DFT results

Formula; Symmetry; System; Theory; Result; expt.
VSiB; Cmcm, orthorhombic; -; DFT (PBEsol); volume per atom 9.9 Å3/atom; -
Al3Cu9Ge; P6_3/m, hexagonal; -; DFT (r2SCAN); net spin moment 0.00 μB per atom; -
ThVB2O6; R-3, rhombohedral; -; r²SCAN+U; "shear modulus 46 GPa; E 124 GPa"; -
HfCs2O3; Cmcm, orthorhombic; temperature: 300; hybrid DFT (HSE06); κ_L along c at 300 K (HSE06, phonon BTE) 2.18 W/m·K; -
BiIr2SbS2; P21; -; DFT (r2SCAN); "D_calc 11.22 g cm⁻³; energy relative to competing phases 6 meV atom⁻¹; energy of cohesion 4.60 eV atom⁻¹"; -
Na4F; R-3m; -; the RPA on the rivals' mixture (on r²SCAN's orbitals); RPA energy relative to competing phases 80 meV atom⁻¹; -
NiNaF5; P2_12_12_1, orthorhombic; -; DFT (r2SCAN); "D_calc 3.65 g cm⁻³; energy relative to competing phases -15 meV atom⁻¹; energy of cohesion 3.56 eV atom⁻¹"; -
Sc2TeS; R3m, rhombohedral; -; DFT (r2SCAN); volume per atom 21.2 Å3/atom; -
Ta2Hf2O9; Pma2, orthorhombic; -; DFT (r2SCAN); net spin moment 0.00 μB per atom; -
AcI2; I4/mmm, tetragonal; -; rev-vdW-DF2; calculated band gap E_g 0.00 eV; -
monoclinic MoO2; -; -; DFT (r2SCAN); volume per atom 11.0 Å3/atom; volume 10.96 Å³/atom (diffraction)
Zn4MgS5; I-4, tetragonal; -; r²SCAN+rVV10; volume per atom 19.9 Å3/atom; -